Crystal; Symmetry; Case; Functional; Remark; Result; observed
ThPb; Pm-3m; -; DFT-r2SCAN; -; enthalpy of formation -0.28 eV/atom; -
CaB2SnO6; R-3; -; PW91; -; enthalpy of formation -2.52 eV/atom; -
orthorhombic HgInGaSe₄; Aem2, No. 39; -; DFT (LDA); -; calculated band-gap energy 0.16 eV; -
cubic TbN; Fm-3m, No. 225; -0.8% uniaxial strain along [111]; DFT-PBE; -; "⟨v_F⟩ 0.874 10⁵ m/s; maximum spin magnetic moment on a single atom 5.880 μ_B; E_strain 0.877 meV per atom; uniaxial stress (+ tensile, − compressive) -2.085 GPa"; unstrained TbN (rock salt, Fm-3m): ordered moment = 7 μB (for Tb)
ZrTaCN; P4/mmm; -; DFT-PBEsol; -; "crystal density 10.87 g/cm3; average nearest-neighbor distance 2.242 Å; cell parameter a 3.170 Å; lattice parameter c 4.533 Å; ⟨d⟩ from the Ta site to its 6 NNs 2.250 Å"; -
orthorhombic CdGeAs₂; Amm2, No. 38; -; DFT-PBE; -; "cell parameter a 8.482 Å; b lattice parameter 8.387 Å; lattice parameter c 12.08 Å; crystal density 5.176 g/cm3; average nearest-neighbor distance 2.518 Å; shortest Ge–X distance (X in the first shell) 2.454 Å"; CdGeAs2 (chalcopyrite, I-42d): density = 5.6 g/cm³ (298 K, crystalline)
wurtzite GaSb; -; -; PBE+D3(BJ); -; atomic volume 29.3 Å³/atom; -
hexagonal Sc₂GaAlO₆; P-6m2, No. 187; -3.6% biaxial strain in the (11-20) plane; DFT-PBE; -; calculated band-gap energy 3.54 eV; -
hexagonal Co₅Pd₃; P-6m2, No. 187; +0.5% uniaxial strain along [0001]; MEAM (force field); -; atomic volume 12.6 Å³/atom; -
orthorhombic B₅N₃As₂; Imm2, No. 44; -; GFN1-xTB (tight binding); -; lowest q = 0 optical phonon frequency ν_opt (minus sign if imaginary) 185.6 cm⁻¹; -
trigonal PbCdSSe; P3m1, No. 156; -; PBE+U; doubtful; electron effective mass m* 0.38 mₑ; -
trigonal WSiGe; P3₂12, No. 153; -; DFT-PBEsol; without LO-TO splitting; maximum zone-center phonon frequency (no LO-TO splitting) 359 cm⁻¹; -
Nb2Co3Ag; R-3m; -1.5% uniaxial strain along [1-100], other dimensions held; DFT-PBE; doubtful; net magnetic moment μ 0.77 μ_B/atom; -
rhombohedral Sr₃V₂O₈; R-3m, No. 166; -; DFT-r2SCAN; -; electron effective mass m* 2.19 mₑ; -
BN; -; two-dimensional (2D) nanosheet, +1.6% biaxial strain in its plane; DFT-PBEsol; without LO-TO splitting; maximum zone-center phonon frequency (no LO-TO splitting) 1279 cm⁻¹; -
NaCsGeCl6; F-43m; -; DFT-PBEsol; -; calculated band-gap energy 1.46 eV; -
monoclinic LuScTa₂O₈; P2, No. 3; -2.25% biaxial strain in the (001) plane; DFT-PBE; -; atomic volume 11.9 Å³/atom; -
brookite TiO2; Pbca; -4.5% biaxial strain in the (001) plane; GFN1-xTB (tight binding); -; "E_strain 35.62 meV per atom; mean in-plane stress σ_∥ (positive = tensile) -13.86 GPa"; -
trigonal TaRuCN; P3m1, No. 156; -; PET-OMat-S (machine-learned potential); -; K_0 243 GPa; -
MgSn3O4; P4mm; -; r2SCAN+rVV10; -; electron effective mass m* 0.48 mₑ; -
Ba3ZrTi2O9; Cmm2; +1.6% biaxial strain in the (100) plane; PET-MAD-S 1.6 (machine-learned potential); -; atomic volume 14.0 Å³/atom; -
monoclinic Ni₃Sn₄; C2/m, No. 12; -1% biaxial strain in the (100) plane; DFT-PBEsol; -; "cell parameter a 12.21 Å; b lattice parameter 3.993 Å; lattice parameter c 5.137 Å; crystal density 8.930 g/cm3; average nearest-neighbor distance 2.558 Å; shortest Ni–X distance (X in the first shell) 2.513 Å"; "Ni3Sn4 (C2/m): a = 12.214, b = 4.06, c = 5.219 Å (diffraction, on the paper's own axes); unstrained Ni3Sn4 (C2/m): density = 8.65 g/cm³ (298 K)"
rhombohedral AgLuS₂; R-3m, No. 166; -; vdW-DF; -; calculated band-gap energy 2.31 eV; -
orthorhombic PtSi; Pnma, No. 62; on the lattice of NiSi; DFT-PBEsol; -; DOS within ~0.2 eV of E_F 0.187 states/eV per atom; -